Computed values

ZnGaPS in R3m / DFT-PBEsol / calculated lowest direct band-gap energy E_dir: 1.757 eV
Hf₃O₈Sr₂ in C2/m, at 4.5 gigapascals / HISS+SOC / calculated lowest direct band-gap energy E_dir: 7.022 eV
InPSZn in R3m / DD-RSH-CAM / calculated lowest direct band-gap energy E_dir: 1.915 eV
HgPb₂SSe₂ in P3m1 / DFT (LDA) / calculated lowest direct band-gap energy E_dir: 0.579 eV
As₄Ga₂MgSn in I4̄2m / DFT-HSE06 / calculated lowest direct band-gap energy E_dir: 1.119 eV
Al₃AsBP₃ in Pmm2, (001) in-plane biaxial strain of +1.5% / DFT-PBEsol / calculated lowest direct band-gap energy E_dir: 0.583 eV
MgHg7SSe7 in P3m1 / B3PW91 / calculated lowest direct band-gap energy E_dir: 0.284 eV
Se₃SnTeZn₃ in P3m1 / DFT-HSE06 / calculated lowest direct band-gap energy E_dir: 1.579 eV / hole effective mass mh* harmonically averaged over directions: 0.318 mₑ
HgMg₂Te₆Zn₃ in P3m1 / PBEsol0 / calculated lowest direct band-gap energy E_dir: 1.988 eV
Se₂Zr in R3̄m, (0001) in-plane biaxial strain of -0.75% / r2SCAN+D3(BJ) / calculated lowest direct band-gap energy E_dir: 1.362 eV; vs measured: unstrained Se2Zr (P-3m1): smallest direct gap = 1.61 eV
HfSnS2Se2 in P-3m1 / GW (G₀W₀@PBE) / calculated lowest direct band-gap energy E_dir: 1.618 eV
zinc-blende MgTe / DFT-HSE06 / calculated lowest direct band-gap energy E_dir: 3.251 eV; vs measured: band gap = 3.4 eV (zincblende, direct, low temperature)